Simulation summary

Al3AsSb2 (P3m1) by r2SCAN => volume 27.3 Å³ per atom
Hf$_{6}$NiSb$_{2}$ (P$\bar{6}$2m), +0.5% biaxial strain in the (0001) plane by rSCAN => mean density of states in a window of roughly ±0.2 eV centred on E$_{F}$ 0.506 states/eV per atom
TiPd5 (F-43m) by optB88-vdW (remark: doubtful: it includes the strain energy of another functional's geometry) => formation enthalpy -0.18 eV per atom
Cd$_{5}$SeTe$_{4}$ (R3m), -0.8% biaxial strain in the (0001) plane by PBE => theoretical E$_{g}$ (direct) 0.299 eV; vs experiment: unstrained Cd5SeTe4 (alloy, F-43m): band gap = 1.43 eV (photoluminescence)
Ni5CuBi2 (Amm2) by MACE-MPA-0 (machine-learned potential) => bulk modulus K 100 GPa
PtAgCu$_{2}$ (C2/m) by EAM (force field) => lowest optical-branch frequency at the BZ center (negative for an imaginary mode) 84.16 cm⁻¹
Hf$_{4}$SSe$_{6}$Te (P3m1), -3% uniaxial strain along [1-100] by PBE+D3(BJ) => a-axis lattice constant 3.633 Å, cell parameter along the c axis 24.62 Å, calculated density 7.809 g cm⁻³, mean nearest-neighbour distance 2.639 Å, d$_{min}$(Se–first shell) 2.625 Å, maximum first-shell Se–neighbour separation r$_{max}$ 2.684 Å
Fe$_{4}$RhCo$_{3}$ (P4/mmm), -3.6% biaxial strain in the (001) plane by r2SCAN => net magnetic moment μ 2.29 Bohr magnetons per atom
Sr$_{2}$RhO$_{4}$ (distrontium rhodate) (I4/mmm) by r2SCAN => theoretical electronic band gap 0.00 eV
AuGaO$_{2}$ (P3m1) by SevenNet-0 (machine-learned potential) => volume 13.9 Å³ per atom
Fe3Co5B4 (Amm2), +2% uniaxial strain along [010] by PBE => maximum first-shell Fe–neighbour separation r$_{max}$ 2.740 Å, mean strain normal to the load axis -0.632 %
In$_{2}$MnSnTe$_{4}$ (I$\bar{4}$2m), +1.6% biaxial strain in the (001) plane, other dimensions held by PBEsol => mean nearest-neighbour distance 2.899 Å, d$_{min}$(Mn–first shell) 2.715 Å, maximum first-shell Mn–neighbour separation r$_{max}$ 2.715 Å